| Crystal | Space group | System | Method | Remark | Result | experimental value |
|---|---|---|---|---|---|---|
| RhAl3S6 | R3 | - | hybrid DFT (HSE06) | - | calculated band gap 2.5 eV | - |
| Al17Ru2Co6Ge3 | Amm2 | - | DFT (r2SCAN) | - | density 5.25 g/cm³; energy above competing phases 59 meV/atom; cohesive energy 4.45 eV/atom; states at Fermi level 0.18 per eV per atom | - |
| TlGe52Bi | R3m | - | r2SCANh | - | calculated band gap 0.5 eV | - |
| CdAu7 | I4/mmm | - | DFT (r2SCAN) | - | net magnetic moment 0.0 μB per atom | - |
| Zr5Ge4 | Pnma | - | DFT (r2SCAN) | - | density 7.11 g/cm³; cohesive energy 5.81 eV/atom; states at Fermi level 0.403 per eV per atom | - |
| Cu24Dy4LiNa3O32 | Im-3 | - | r2SCAN+U | - | density 6.78 g/cm³; energy above competing phases 21 meV/atom | - |
| LaCoGe | P213 | (100) surface, no spin | DFT (r2SCAN) | - | surface energy 1.2 J/m² | - |
| GaRh5Nb5Ge4 | I-4 | - | DFT (r2SCAN) | - | net magnetic moment 0.0 μB per atom | - |
| Ga2SiO5 | Pnma | carriers: electrons | HSE06 with spin-orbit coupling where it matters, at 300 K | - | density-of-states mass of the electrons in HSE06 0.37 mₑ | - |
| NiSc2Si2 (001) surface | C2/m | - | DFT (r2SCAN) | - | surface energy 1.6 J/m² | - |
| Rb2GeO3 | Cmc2_1 | - | DFT (r2SCAN) | - | net magnetic moment 0.0 μB per atom | - |
| ZrGe7O16 | I-4 | - | hybrid DFT (HSE06) | - | density 3.30 g/cm³; energy above competing phases 57 meV/atom | - |
| InCd8Ag2La | I4_1/amd | slab: large | RPBE | relaxed again to a volume 9% larger than its try's | adsorption energy of H by RPBE 0.25 eV; adsorption energy of CO by RPBE -0.54 eV; adsorption energy of H less that of CO by RPBE 0.79 eV | - |
| K4Ta2Se9 | P1 | - | G0W0 from r2SCAN (with r2SCAN's spin-orbit coupling added) | - | calculated least direct gap by G0W0 with spin-orbit coupling 3.12 eV; calculated excess of the least direct gap over the band gap by G0W0 with spin-orbit coupling 0.11 eV | - |
| titanium dioxide | P-1 | - | DFT (r2SCAN) | - | calculated band gap 2.9 eV | TiO2 (anatase, I41/amd): band gap 3.2 eV |
| YSiTe3 | P-1 | - | hybrid DFT (HSE06) | - | calculated least direct gap 2.37 eV; calculated band gap with spin-orbit coupling 1.69 eV | - |
| Ir2Fe2Mg | P4/nmm | - | DFT (r2SCAN) | - | largest atomic moment 3.41 μB; magnetisation 1.30 T; size of the spin polarisation at Fermi level 29 %; lead of parallel spins over the best other order 8 meV per magnetic atom | - |
| SrFr2F4 (100) surface | Pbam | - | r2SCAN+rVV10 | - | surface energy 0.4 J/m² | - |
| BeZnO2 | Pna2_1 | - | DFT (r2SCAN) | - | shear modulus 88 GPa; Young's modulus 227 GPa | - |
| lanthanum(III) telluride | Fddd | - | r2SCAN+rVV10 | - | mean surface energy of the equilibrium shape 0.47 J/m²; share of the equilibrium shape on its main form of face 46 %; flatness of the equilibrium shape 1.08; elongation of the equilibrium shape 1.02; sphericity of the equilibrium shape 0.86; formation energy of a 5 nm particle -1.619 eV per atom | - |
| IrCo3Mn2Si2 | P-4m2 | dilute Cu impurity | DFT (r2SCAN) | - | heat of solution of Cu 0.81 eV; heat of solution of Cu at saturation 0.81 eV; change of volume by one atom of Cu 4.8 Å³; excess of the heat at saturation over that from the element 0.00 eV | - |
| W3B2C2 | P6_3/mmc | dilute Cu impurity | DFT (r2SCAN) | - | heat of solution of Cu 3.30 eV; heat of solution of Cu at saturation 3.30 eV; change of volume by one atom of Cu -1.0 Å³; excess of the heat at saturation over that from the element 0.00 eV | - |
| Si3PH | P3m1 | - | r2SCAN+rVV10 | - | net magnetic moment 0.0 μB per atom | - |
| MoTi4B2HSe | I4/mcm | - | DFT-PBEsol | - | volume 11 Å³ per atom | - |